K4ZnAs2 (No. 166) was studied in DFT-r2SCAN, where its enthalpy of formation equals -0.59 eV per atom. Within DFT-r2SCAN, a (110) slab of cubic indium monophosphide (F-43m, no. 216) is found to have an ionization potential of 5.39 eV. As measured, the (110) surface of InP (F-43m) has an ionisation energy of 5.69 eV ((110) face, photoelectric threshold).